Computed values

| Compound | Space group | Case | Functional | Remark | Electron band mass [mₑ] | expt. |
|---|---|---|---|---|---|---|
| Na5FBr4 | I4/mmm | - | DFT (PBE) | - | 0.38 | - |
| ordered Hf0.5Zr0.25Ti0.25O2 | I-42m | -2% axial strain in the [110] direction | r2SCAN meta-GGA | doubtful | 2.47 | - |
| Li4PbSe2I2 | P4/mmm | - | WC | - | 0.27 | - |
| defect chalcopyrite CdAl2S4 | I-4 | - | r2SCAN meta-GGA | - | 0.29 | - |
| ZrSiC2 | P3m1 | - | DFT (PBEsol) | doubtful | 0.23 | - |
| tetragonal perovskite SrSnO3 | - | +1.5% isotropic strain within the (100) plane | DFT (PBEsol) | - | 0.29 | - |
| Pb3HfTi2O9 | Cmmm | at 8 GPa | DFT (PBEsol) | - | 0.68 | - |
| Mg2Zn3S5 | R3m | +1.5% biaxial strain in the (0001) plane | DFT (PBEsol) | - | 0.19 | - |
| Ba2As2O5 | P21/c | - | DFT (PBE) | - | 1.10 | - |
| GaP | - | - | PW91 | - | 0.09 | electron mass = 0.35 m_e (zincblende) |
| MgSc2GeO6 | P21/c | - | r2SCAN meta-GGA | - | 1.77 | - |
| ordered PbTi0.5Hf0.5O3 | P4/mmm | - | rSCAN | doubtful | 0.79 | - |
| Al6PAs3Sb2 | Cm | at 8 GPa | DFT (PBE) | - | 0.33 | - |
| β-ZrNCl | - | -1.5% isotropic strain within the (0001) plane | r2SCAN meta-GGA | - | 0.77 | - |
| PbZrO3 | P4mm | +3.6% biaxial strain in the (100) plane, other dimensions held | rVV10 | - | 0.36 | - |
| ordered CuBr0.75Cl0.25 | Pm-3m | - | GFN1-xTB (tight binding) | - | 0.25 | - |
| Al4SnO8 | C2/m | - | PBE+D3(BJ) | - | 0.41 | - |
| ordered Ge0.5Si0.5O2 | P63 | - | DFT (PBEsol) | - | 0.55 | - |
| PbSi5C6 | P31m | - | DFT (PBEsol) | doubtful | 0.35 | - |
| ordered W0.5Mo0.5Se2 | C2/m | [010] axis strained by -4.5%, remaining dimensions unchanged | optB88-vdW | doubtful | 0.45 | - |
| Ge2SSe | - | sheet, -2% biaxial strain in its plane | DFT (PBEsol) | doubtful | 0.17 | - |
| Pb2SnTiO6 | Amm2 | - | r2SCAN+rVV10 | - | 0.47 | - |
| SrTiO3 | R3m | - | DFT (PBE) | - | 0.82 | SrTiO3 (Pm-3m): electron mass = 1.5 mₑ (a cyclotron mass, at a low temperature, by quantum oscillations, on electron-doped single crystals) |
| SrPbTi2O6 | Imm2 | - | DFT (PBE) | - | 0.82 | - |
| NaBiTi2O6 | P4mm | +1% isotropic strain within the (001) plane | DFT-LDA | doubtful | 0.78 | - |
| CTiO4 | F-43m | - | AM05 | - | 2.51 | - |
| ordered Ba0.5Sr0.5TiO3 | P4/mmm | - | DFT (PBE) | - | 0.58 | - |
| ScGa5Al2O12 | R3 | - | vdW-DF | - | 0.32 | - |
| ordered Hg0.2Zn0.8Se0.8Te0.2 | Imm2 | -2.4% isotropic strain within the (001) plane | r2SCAN meta-GGA | - | 0.09 | - |
| Ca2AlTaO6 | I4/m | at 8 GPa | DFT-LDA | - | 1.24 | - |
| Cd3Hg3S5Se | P3m1 | - | mBJ | - | 0.17 | - |
| SnSiGe2O8 | C2/c | - | RPBE | - | 0.28 | - |